{"compound": "PbCdSb₂", "space_group": "P-4m2, #115", "system": "at 2 GPa", "method": "PBE", "lattice constant a [Å]": 4.701, "lattice constant c [Å]": 6.516, "density ρ [g/cm³]": 6.494, "avg. NN distance rNN [Å]": 2.827, "average distance from the Sb site to its 4 nearest neighbors [Å]": 2.861}
{"compound": "Ge₂BiGaTe₅", "space_group": "P3m1, #156", "system": "ordered, space group P3m1, 40% unlike pairs", "method": "LDA", "remark": "doubtful: it includes the strain energy of another functional's geometry", "relative energy vs. the P3m1 ordering with 20% heteroatomic pairs [meV per atom]": 5.813}
{"compound": "In₂Sc₂YN₅", "space_group": "R3m, #160", "system": "(0001) biaxial strain, ε = +0.8%", "method": "LDA", "volume per atom [Å^3/atom]": 12.2}
{"compound": "Mn3GaN", "space_group": "Pm-3m", "expt.": "ordered moment 2.34 μB (cubic, for Mn, 4.2 K)", "method": "r²SCAN", "near-Fermi-level density of states (DOS, window half-width ≈ 0.2 eV) [states/eV per atom]": 0.682, "spin polarization around the Fermi energy [%]": -35.64, "largest atomic spin magnetic moment [μB]": 2.886}
{"compound": "ordered In₀.₇₅Al₀.₂₅P", "space_group": "P-43m, #215", "system": "(001) biaxial strain, ε = -2.4%", "expt.": "In0.75Al0.25P (alloy, P63mc): band gap 2.05 eV (nanostructure, 300 K, cathodoluminescence)", "method": "GW (G₀W₀@PBEsol)", "calculated bandgap energy [eV]": 1.81}
{"compound": "delafossite CuInO2", "space_group": "R-3m", "expt.": "volume 13.60 Å³/atom (diffraction)", "method": "PBEsol", "volume per atom [Å^3/atom]": 13.6}
{"compound": "In", "space_group": "Pm-3m, #221", "expt.": "In (distorted ccp, I4/mmm): density 7.31 g/cm³", "method": "r²SCAN", "density ρ [g/cm³]": 6.736, "avg. NN distance rNN [Å]": 3.047, "lattice constant a [Å]": 3.047, "average distance from the In site to its 6 nearest neighbors [Å]": 3.047}
{"compound": "SrSc2HfO6", "space_group": "Pmc21", "method": "PBEsol", "remark": "doubtful", "mh* (harmonic average over directions) [m0]": 1.623}
{"compound": "rock-salt AgCl", "space_group": "Fm-3m, #225", "expt.": "volume 21.33 Å³/atom (diffraction)", "method": "PET-OMAD-S (machine-learned potential)", "volume per atom [Å^3/atom]": 20.2}
{"compound": "ordered TiS₀.₅Se₁.₅", "space_group": "P3m1, #156", "method": "optB88-vdW", "calculated bandgap energy [eV]": 0.00}
{"compound": "WMoS2Se2", "space_group": "P3m1", "system": "at 2 GPa", "method": "PET-MAD-S 1.6+D3(BJ) (machine-learned potential)", "volume per atom [Å^3/atom]": 18.4}
{"compound": "Si₃Ge₂Sn", "space_group": "P3m1, #156", "system": "+2.25% strain along [1-100], no Poisson relaxation", "method": "PBEsol", "avg. NN distance rNN [Å]": 2.442, "shortest Ge–X distance (X in the first shell) [Å]": 2.404, "first-shell Ge bond distance (max.) [Å]": 2.654}